compound; symmetry; system; lab value; method; remark; result
NaPd2PtSi2; Imm2; -; -; r²SCAN; -; volume 16.3 Å³/atom
beta-magnesium molybdate; -; -; optical gap = 4.97 eV (the energy at which the edge's Urbach tails converge, from 100 to 500 K, by optical absorption, on a single crystal); HSE06; -; calculated least direct gap 5.23 eV
(311)-oriented Rb3Ga6Ge7As4 surface; F-43m, #216; -; -; r2SCAN+rVV10; -; surface energy 0.62 J/m2
K2Ti4O9; P-3c1; -; -; r²SCAN; -; "shear modulus 39 GPa; Young's modulus 102 GPa"
Mo2OsIrN; Pmma, #51; -; -; r²SCAN; -; formation energy -0.35 eV/atom
(112)-oriented ScPd5Si surface; P4/mmm, #123; -; -; RPBE; -; "adsorption energy of O by RPBE 0.10 eV; adsorption energy of CO by RPBE -1.50 eV; adsorption energy of O less that of CO by RPBE 1.60 eV"
CaMnSiH; P4/nmm, #129; -; -; r²SCAN; the magnetic order is undecided; magnetic moment 0.00 μB/atom
Al5Zr16N12; Pmma, #51; -; -; r²SCAN; -; volume 14.0 Å³/atom
MnFe6Al3; P21/m; -; -; r²SCAN; -; bulk modulus 131 GPa
KPt8Si8; P422, #89; helium at an interstitial site; -; r²SCAN; -; "binding energy of one added He atom -0.17 eV; volume that one added He atom takes up 1.1 Å³; change of the cell's net moment with one He atom added 0.00 μB"
Hf5O9S; Pca21; -; -; r²SCAN; -; magnetic moment 0.00 μB/atom
AgSnF6; P-1, #2; -; -; r2SCAN+rVV10; -; "density 5.10 g/cm³; energy above competing phases -24 meV/atom; cohesive energy 3.69 eV/atom"
ScNbO4 (scandium niobate); C2/m, #12; -; ScNbO4 (monoclinic wolframite-type, P2/c): band gap = 4.8 eV (powder, UV-vis diffuse reflectance); HSE06; -; calculated band gap 4.81 eV
WSiS4; Pca21; (010) surface, against: water; -; r2SCAN+rVV10; -; "semilocal ionisation energy 5.80 eV; semilocal electron affinity 3.77 eV"
CuMg12Zn2MoTe16; I-42m, #121; -; -; r2SCAN+rVV10; the magnetic order is undecided; "largest atomic moment 2.22 μB; magnetisation 0.03 T; lead of parallel spins over the best other order 1 meV per magnetic atom"
HfMo2O8 (hafnium molybdate); P63/m, #176; -; -; HSE06; -; calculated least direct gap 5.15 eV
NaGaSi2O6; P43212, #96; -; -; HSE06; -; calculated band gap 6.19 eV
RbZn13; Fm-3c, #226; face: (1 0 0); -; r²SCAN; -; "mean surface energy of the equilibrium shape 0.91 J/m²; flatness of the equilibrium shape 1; elongation of the equilibrium shape 1; sphericity of the equilibrium shape 0.98; formation energy of a 5 nm particle 0.031 eV per atom; share of the equilibrium shape on {100} 26 %"
beta-silicon nitride; P63/m, #176; -; -; HSE06; -; magnetic moment 0.00 μB/atom
TaRu2; I4/mmm; -; -; r²SCAN; -; calculated band gap 0.00 eV
Ca3Pd2C12; P6/mmm, #191; -; -; r²SCAN; -; magnetic moment 0.00 μB/atom
CoSn2 (cobalt distannide); I4/mcm, #140; (312) surface plane; -; r²SCAN; -; work function 4.38 eV
FeAu6HgBi4Sb12; R-3; -; -; r²SCAN; -; bulk modulus 71 GPa
MoBeB; P63/mmc; -; -; LDA; -; volume 9.0 Å³/atom